{"compound": "MgCdS2", "space_group": "P3m1, No. 156", "system": "uniaxial strain ∥ [0001]: +1.5%", "method": "DFT (PBEsol)", "average Poisson strain [%]": -0.476}
{"compound": "CsCl-type ScPt", "observed": "volume = 17.48 Å³/atom (diffraction)", "method": "DFT (PBE)", "average volume per atom [Å3/atom]": 18}
{"compound": "tetragonal barium dioxide", "method": "PW91", "theoretical band gap [eV]": 2.3}
{"compound": "BaAlGeH", "space_group": "P3m1", "system": "+1.6% uniaxial strain along [0001]", "method": "DFT (PBEsol)", "polycrystalline transverse sound velocity [km/s]": 2.863, "ΘD (elastic) [K]": 341.0}
{"compound": "cubic tripotassium antimonide", "space_group": "Fm-3m, No. 225", "observed": "volume = 38.29 Å³/atom (diffraction)", "method": "DFT (PBEsol)", "remark": "doubtful", "average volume per atom [Å3/atom]": 36}
{"compound": "silver thioaluminate", "space_group": "P3m1, No. 156", "system": "uniaxial strain ∥ [0001]: -0.75%", "method": "DFT (PBEsol)", "polycrystalline transverse sound velocity [km/s]": 2.714, "ΘD (elastic) [K]": 346.9}
{"compound": "palladium", "observed": "volume = 14.71 Å³/atom (diffraction)", "method": "DFT (PBE)", "average volume per atom [Å3/atom]": 15}
{"compound": "HfNbCN", "space_group": "P3m1, No. 156", "method": "SevenNet-l3i5 (machine-learned potential)", "average volume per atom [Å3/atom]": 12}
{"compound": "ZrSiC2", "space_group": "R3m", "method": "rev-vdW-DF2", "formation enthalpy [eV/atom]": 0.0}
{"compound": "niobium monophosphide", "space_group": "I41md, No. 109", "method": "DFT (PBEsol)", "average volume per atom [Å3/atom]": 16}
{"compound": "lead monoselenide", "space_group": "Fm-3m, No. 225", "system": "using the SnSe cell parameters", "method": "DFT (PBEsol)", "average nearest-neighbor distance [Å]": 2.971, "average nearest-neighbor distance at the 6-coordinate Pb site [Å]": 2.971}
{"compound": "AlBP2", "space_group": "P3m1, No. 156", "system": "+3% [1-100] uniaxial strain, lateral dimensions fixed", "method": "DFT (LDA)", "total energy per atom referenced to zero strain [meV per atom]": 8.637, "uniaxial stress σ (positive in tension) [GPa]": 5.817}
{"compound": "ZrPtGe", "space_group": "F-43m", "system": "at 3 GPa", "method": "SCAN", "theoretical lowest direct bandgap [eV]": 2.174}
{"compound": "GaAlAs2", "space_group": "P3m1, No. 156", "system": "at 8 gigapascals", "method": "PET-OMat-S+D3(BJ) (machine-learned potential)", "average volume per atom [Å3/atom]": 21}
{"compound": "InAlO3", "space_group": "R3m", "method": "GW (G₀W₀@PBE)", "theoretical lowest direct bandgap [eV]": 4.225}
{"compound": "zinc-blende AlAs", "space_group": "F-43m", "system": "-0.5% uniaxial strain along [001]", "observed": "unstrained AlAs (F-43m): volume = 22.67 Å³/atom (diffraction)", "method": "GFN1-xTB (tight binding)", "average volume per atom [Å3/atom]": 22}
{"compound": "rocksalt lanthanum monosulphide", "method": "DFT (PBEsol)", "electron-phonon coupling constant λ": 0.356, "conduction-electron mean free path at room temperature [nm]": 7.990}
{"compound": "Hf3SiN4", "space_group": "Pm-3m, No. 221", "method": "PET-OMat-S (machine-learned potential)", "lowest optical phonon frequency at Γ (imaginary shown as negative) [cm^-1]": -421.1}
{"compound": "HfTiB2", "space_group": "P4/mmm, No. 123", "method": "PET-OMat-S (machine-learned potential)", "lowest optical phonon frequency at Γ (imaginary shown as negative) [cm^-1]": 162.4}
{"compound": "Al2PAs", "space_group": "P3m1, No. 156", "system": "(11-20) in-plane biaxial strain of -1.2%", "method": "GW (G₀W₀@PBE)", "theoretical lowest direct bandgap [eV]": 2.573}
{"compound": "NbVRuC", "space_group": "P-6m2, No. 187", "method": "DFT (r2SCAN)", "formation enthalpy [eV/atom]": -0.4}
{"compound": "CsCl-type PdCu", "system": "(001) biaxial strain, ε∥ = +2.4%, ε⊥ = 0", "method": "DFT (PBEsol)", "ρλ along the c-axis [10⁻¹⁶ Ω m²]": 8.707, "total energy per atom referenced to zero strain [meV per atom]": 16.55, "mean in-plane stress (negative in compression) [GPa]": 7.968}
{"compound": "potassium bromoplatinite", "space_group": "P4/mmm, No. 123", "system": "(001) in-plane biaxial strain of -2%", "method": "PET-MAD-S 1.6 (machine-learned potential)", "average volume per atom [Å3/atom]": 33}
{"compound": "matlockite-type BaFBr", "observed": "volume = 25.20 Å³/atom (diffraction)", "method": "PET-OMAD-S (machine-learned potential)", "average volume per atom [Å3/atom]": 25}